## tetragonal In5Ru4La9 in I4/mmm, #139, substitutional magnesium on the indium site (8-fold site), 1 in 10
DFT (r2SCAN) results
lattice constant a: 10.89 Å
lattice constant c: 8.385 Å
mean distance from the doped site to its 8 nearest neighbours: 3.487 Å
change in volume per atom: 0.191 %

## ZnMoF6 in C2/m
r2SCAN+rVV10 results
lattice constant a: 5.058 Å
lattice constant b: 8.110 Å
lattice constant c: 5.058 Å
density: 4.515 g/cm³
mean distance to the nearest neighbour: 1.965 Å
β of the conventional cell: 102.6 °

## monoclinic BeCu2GeSe3Te in Cm, #8
DFT (r2SCAN) results
lattice constant a: 7.846 Å
lattice constant b: 7.732 Å
lattice constant c: 6.922 Å
density: 5.508 g/cm³
mean distance to the nearest neighbour: 2.346 Å
mean distance from Be to its 4 nearest neighbours: 2.328 Å

## orthorhombic Li2SiO3 in Cmc21, #36
DFT-PBEsol results
lattice constant a: 9.391 Å
lattice constant b: 5.382 Å
lattice constant c: 4.666 Å
measured: a = 9.394, b = 5.404, c = 4.649 Å (298 K, diffraction, on the paper's own axes)

## CoCu4Al2 in R-3m
DFT (r2SCAN) results
lattice constant a: 2.640 Å
lattice constant c: 42.53 Å

## hexagonal CuNiSrSi in P-6m2, #187
DFT (r2SCAN) results
lattice constant a: 4.060 Å
lattice constant c: 10.58 Å

## cubic CuNi3O in Pm-3m, #221, substitutional cadmium on the copper site, 1 in 8
DFT (r2SCAN) results
lattice constant a: 3.750 Å
mean distance from the doped site to its 12 nearest neighbours: 2.703 Å
change in volume per atom: 1.275 %

## monoclinic SnGe4C in Cm, #8, substitutional indium on the germanium site (next to 1 C), 12.5% In
DFT (r2SCAN) results
lattice constant a: 13.21 Å
lattice constant b: 3.694 Å
lattice constant c: 5.705 Å
mean distance from the doped site to its nearest neighbour: 2.197 Å
change in volume per atom: 3.031 %

## cubic TiSr6O8 in Fm-3m, #225
hybrid DFT (HSE06) results
lattice constant a: 10.03 Å
density: 4.623 g/cm³
mean distance to the nearest neighbour: 2.284 Å
mean distance from Sr to its 6 nearest neighbours: 2.537 Å

## monoclinic VNaF4 in P21/c, #14, substitutional chlorine on the fluorine site (site 3 of 4), 1 in 32
DFT (r2SCAN) results
lattice constant a: 7.899 Å
lattice constant b: 5.287 Å
lattice constant c: 7.696 Å
mean distance from the doped site to its 2 nearest neighbours: 2.344 Å
change in volume per atom: 2.993 %

## monoclinic Cu2BaSi in C2/m, #12
DFT (r2SCAN) results
lattice constant a: 7.208 Å
lattice constant b: 4.161 Å
lattice constant c: 6.152 Å
density: 5.721 g/cm³
mean distance to the nearest neighbour: 2.609 Å
mean distance from Si to its 6 nearest neighbours: 2.425 Å

## Y5Ir3 in P63/mcm, Ni substituting for Ir, 1 in 12
DFT (r2SCAN) results
lattice constant a: 8.297 Å
lattice constant c: 6.255 Å
mean distance from the doped site to its 11 nearest neighbours: 3.147 Å
change in volume per atom: -0.148 %

## LaFeSi2 in P21/m
DFT (r2SCAN) results
lattice constant a: 4.398 Å
lattice constant b: 4.088 Å
lattice constant c: 8.190 Å

## LaRh6Ge4 in P-6m2, Si substituting for Ge (9-fold site), 12.5% Si
DFT (r2SCAN) results
lattice constant a: 7.152 Å
lattice constant c: 3.874 Å
mean distance from the doped site to its 9 nearest neighbours: 2.480 Å
change in volume per atom: -0.889 %

## tetragonal SnCoLa5 in P4/mmm, #123, substitutional nickel on the cobalt site, 1 in 4
DFT (r2SCAN) results
lattice constant a: 5.007 Å
lattice constant c: 8.280 Å
mean distance from the doped site to its 8 nearest neighbours: 3.015 Å
change in volume per atom: 0.349 %

## PtNi3Si4 in P21/m
DFT (r2SCAN) results
lattice constant a: 5.240 Å
lattice constant b: 3.401 Å
lattice constant c: 11.42 Å
density: 7.891 g/cm³
mean distance to the nearest neighbour: 2.300 Å
β of the conventional cell: 90.25 °